Simulation summary

1. (11-20) wurtzite magnesium telluride surface (space group P6_3mc), 11.4 Å thin film: DFT-PBEsol surface energy 0.34 J m-2
2. TiVGeSi3 (space group C2): PET-OMat-S (machine-learned potential) cell volume per atom 14.0 Å3/atom
3. (110) WVTaSi6 surface (space group I4mm), 9.0 Å thin film: BLYP (remark: doubtful: it includes the strain energy of another functional's geometry) surface energy 1.52 J m-2
4. In2S2Se (space group C2): DFT-PBE shortest interatomic distance 2.571 Å
5. Th2S3-type dititanium trioxide: DFT-PBEsol (remark: doubtful: the gap is so narrow that the bands may be crossed or inverted) computed energy gap 0.10 eV [experiment: Ti2O3 (corundum, R-3c): band gap 0.2 eV (298 K)]
6. Ti2ZrMoHfN5 (space group Cm): DFT-r2SCAN enthalpy of formation -1.59 eV per atom
7. Hf4CN3 (space group Pm-3m), B replacing C (B_C), 1 of 4 replaced: DFT-PBEsol density of electronic states g(E) within roughly 0.4 eV on either side of the Fermi level 0.262 states/eV per atom
8. indium(II) sulfide (space group P6_3/mmc), 2D form, N = 2 layers: PET-MAD-S 1.6+D3(BJ) (machine-learned potential) cleaving energy 0.32 J m-2
9. CoAgCu2 (space group P-6m2), (11-20) surface, 6.5 Å film: DFT-r2SCAN net magnetization 0.47 μB per atom
10. GaIn4BP3As3 (space group Cm): PET-MAD-S 1.6 (machine-learned potential) enthalpy of formation -0.26 eV per atom
11. (11-20) ordered CdSe0.5Te0.5 surface (space group P3m1), 6.7 Å thin film: DFT-PBE (remark: doubtful: it includes the strain energy of another functional's geometry) surface energy 0.19 J m-2
12. PbPd2Lu2 (space group P4/mbm): DFT-r2SCAN cell volume per atom 21.4 Å3/atom [experiment: volume 21.07 Å³/atom (diffraction)]
13. SnGe3Si2N8 (space group Pm), Al substituting for Ge (site 1 of 3), 16.7% Al: DFT-PBEsol (remark: doubtful: the moment doesn't fit the electron count, so bands are partly filled on this k-mesh) computed largest spacing between adjacent energy levels near the Fermi level 2.085 eV, computed occupied-unoccupied gap 0.000 eV
14. ordered GaTe0.5Se0.5, neutral Se-on-Te antisite defect (Se_Te) in a sheet, simulation box of 36 atoms: HSE06@PBE computed largest spacing between adjacent energy levels near the Fermi level 2.044 eV, computed occupied-unoccupied gap 2.044 eV
15. rutile titanium(IV) oxide, neutral Ti vacancy (V_Ti), simulation box of 24 atoms: DFT-PBEsol total spin moment m_s of the cell 3.987 Bohr magnetons, largest local spin magnetic moment μ_spin 0.768 Bohr magnetons
16. ordered In0.5Ga0.5P (space group Pmn2_1), neutral P vacancy (V_P) (next to 1 Ga and 3 In), -2.25% biaxial strain in the (001) plane, 32-atom supercell: DFT-PBE (remark: doubtful) total spin moment m_s of the cell 0.482 Bohr magnetons, largest local spin magnetic moment μ_spin 0.047 Bohr magnetons
17. (100) MoTi3Si2C6 surface (space group C2), 9.7 Å thin film: DFT-r2SCAN mean nearest-neighbour distance 1.900 Å, film thickness measured between the outermost atomic centers 8.185 Å, shortest interatomic distance 1.813 Å
18. CsCl-type caesium bromide (space group Pm-3m), neutral Cs vacancy (V_Cs), simulation box of 32 atoms: DFT-PBE (remark: doubtful) total spin moment m_s of the cell 0.407 Bohr magnetons, largest local spin magnetic moment μ_spin 0.026 Bohr magnetons
19. GaAlIn4P4As2 (space group P2), neutral As-on-P antisite defect (As_P), 24-atom cell, μ_i = μ_i(pure element): DFT-PBE (remark: doubtful: it includes the strain energy of another functional's geometry) ΔE_f 0.22 eV
20. (11-20) SrBaPI surface (space group R3m), 4.6 Å thin film: DFT-PBEsol valence band maximum below the vacuum level 3.28 eV
21. InAl2GaO6 (space group R3): GW (G₀W₀@PBE) computed energy gap 5.16 eV
22. NbCr3Ta2C6 (space group Pmmm): DFT-PBEsol enthalpy of formation -0.19 eV per atom
23. zinc tungsten oxide (space group C2/c), 2D form, N = 2 layers: PBE+D3(BJ) valence band maximum below the vacuum level 7.58 eV
24. (001) monoclinic hafnium(IV) oxide surface, 13.2 Å thin film: HSE06+D3(BJ) valence band maximum below the vacuum level 8.10 eV